Simulation summary

compound	space group	system	measured	method	calculated electronic band gap [eV]
C	-	sheet, two layers, parallel, C over C	-	GFN1-xTB (tight binding)	0.0
diamond-cubic Ge	Fd-3m	-	-	PBEsol0	0.8
SnCl4	P2/c	-	-	PBE+D3(BJ)	2.3
LiMg	P-6m2	3 + 3 superlattice	-	LDA	0.0
Ag2Cu2NiPdSn2	Pm	3 + 3 superlattice	-	PBE	0.0
LuTlPI	-	two-dimensional (2D) nanosheet, two layers, turned 180°, Tl over Lu	-	rVV10	1.4
C15 HfNi2	Fd-3m	-	-	PBE	0.0
VSiC2	P63mc	-	-	PBE	0.0
BiSbSeTe2	-	sheet	-	LDA	0.7
manganese disulfide	-	two-dimensional (2D) nanosheet, two layers, parallel, S over Mn	-	LDA	0.0
Hf2SiGeO8	I-4	-	-	r²SCAN	5.2
ordered Al0.5Ga0.5Sb	P3m1	2 + 2 superlattice	-	r²SCAN	0.7
CdZnSeS	P3m1	-	Cd0.5Zn0.5S0.5Se0.5 (wurtzite, P63mc): band gap = 2.43 eV (film, 300 K, optical transmission)	HSE06@PBE	1.6
bismuth sulfide	-	two-dimensional (2D) nanosheet, two layers, parallel, S over S	-	PBEsol+D3(BJ)	0.8
SnGeTe2	Cm	-	-	HSE06	0.6
ordered Sn0.5Ge0.5Se	Cm	-	-	GW (G0W0@PBE)	0.2